| compound | space group | case | experimental value | method | remark | result |
|---|---|---|---|---|---|---|
| wurtzite GaN | P63mc | -0.8% biaxial strain in the (11-20) plane | unstrained GaN (P63mc): volume 11.52 Å³/atom (diffraction) | PET-OMat-S (machine-learned potential) | - | volume 11.6 A^3/atom |
| delafossite CuGaO2 | R-3m, No. 166 | pressure: 2.5 GPa | CuGaO2 (R-3m) at ambient pressure: band gap 2.55 eV (powder, optical absorption) | GLLB-SC | - | computed electronic band gap 2.17 eV |
| Al2AsP | P-4m2, No. 115 | - | - | DFT-PBEsol | - | vt (polycrystal) 3.724 km/s; ΘD (elastic) 442.8 K |
| CdAs2 | I4122 | at 1 GPa | - | DFT-PBEsol | - | lowest q = 0 optical phonon frequency ν_opt (minus sign if imaginary) 49.13 cm^-1; directionally averaged lattice thermal conductivity κL at 300 K 3.132 W/mK; phonon thermal conductivity κph in the plane normal to c at 300 K 2.262 W/mK; c-axis phonon thermal conductivity κph at T = 300 K 4.871 W/mK; mean phonon thermal conductivity κph at 300 K, excluding phonon-isotope scattering 3.149 W/mK |
| hexagonal Na3Sb | P63/mmc, No. 194 | -2% biaxial strain parallel to (0001) | - | DFT-PBEsol | - | lowest q = 0 optical phonon frequency ν_opt (minus sign if imaginary) 39.30 cm^-1 |
| rutile SnO2 | P42/mnm, No. 136 | initial structure: rutile | volume 11.92 Å³/atom (diffraction) | rev-vdW-DF2 | - | volume 12.7 A^3/atom |
| Zr3TiN4 | Pm-3m, No. 221 | - | - | DFT-PBEsol | - | volume 11.3 A^3/atom |
| fluorite-type PtAl2 | Fm-3m | - | - | DFT-PBEsol | - | C44 46.68 GPa; Poisson's ratio (Voigt–Reuss–Hill average) 0.364; aggregate compressional wave velocity VP 4.920 km/s; vt (polycrystal) 2.275 km/s; ΘD (elastic) 296.3 K |
| layered LiCoO2 | R-3m | at 15 GPa | LiCoO2 (rhombohedral layered, R-3m) at ambient pressure: highest zone-centre phonon 595 cm⁻¹ (Raman spectroscopy) | PET-OMAD-S (machine-learned potential) | without LO-TO splitting | ω_max(Γ) 625 cm^-1 |
| HfVWC2 | R3m, No. 160 | - | - | DFT-PBEsol | - | lattice parameter along the a axis 3.080 angstrom; c-axis lattice parameter 21.55 angstrom; crystallographic density Dx 12.31 g/cm3; avg. NN distance rNN 2.118 angstrom |
| zincblende ZnO | - | -1% biaxial strain parallel to (111) | unstrained ZnO (zinc blende, F-43m): band gap 3.27 eV | HSE06@PBE | - | computed electronic band gap 2.47 eV |
| rocksalt CaTe | Fm-3m, No. 225 | - | volume 31.93 Å³/atom (diffraction) | DFT-PBE | - | volume 32.7 A^3/atom |
| LiScS2 | R-3m, No. 166 | - | - | DFT (LDA) | - | computed electronic band gap 1.32 eV |
| K2Pt | Fm-3m, No. 225 | - | - | PET-OMAD-S (machine-learned potential) | - | volume 34.9 A^3/atom |
| InGaN2 | R3m, No. 160 | - | - | DFT-PBEsol | - | volume 13.4 A^3/atom |
| 3C-SiC | F-43m | -3.6% biaxial strain in the (001) plane, other dimensions held | unstrained SiC (3C, F-43m): smallest direct gap 6.0 eV (298 K) | HSE06@PBE | - | computed lowest direct band-gap energy E_dir 5.817 eV |